Co5IrTi2 (Amm2) by r2SCAN+rVV10 -> volume 12 Å³/atom
Ga2AgAsTe2 (I-4m2) by WC -> volume 28 Å³/atom
Ti2HfS6 (P-31m) by rVV10 -> volume 21 Å³/atom
PdAu (I4_1/amd) by DFT-PBEsol -> volume 16 Å³/atom
barium disulfide (I4/mcm), +1.5% biaxial strain in the (001) plane by PET-OMAD-S (machine-learned potential) -> volume 27 Å³/atom; vs lab value: unstrained BaS2 (C2/c): volume 29.04 Å³/atom (diffraction)
Ba4PI4Br (C2/m) by DFT-r2SCAN -> volume 47 Å³/atom
B1 magnesium oxide, +1% uniaxial strain along [111] by LC-ωPBE -> volume 9 Å³/atom; vs lab value: unstrained MgO (Fm-3m): volume 9.34 Å³/atom (300 K, diffraction)
magnesium orthogermanate (I-42m) by B1WC -> volume 13 Å³/atom; vs lab value: Mg2GeO4 (Fd-3m): volume 10.01 Å³/atom (diffraction)
ZnFeY2C (P4/mmm), +3.6% uniaxial strain along [110] by DFT-HSE06 -> volume 18 Å³/atom
NbCsRb2S4 (I-42m) by DFT-PBEsol -> volume 40 Å³/atom
WVNbTa (F-43m) by DFT (LDA) -> volume 15 Å³/atom
VMoSe4 (P-6m2) by HSE06+D3(BJ) -> volume 19 Å³/atom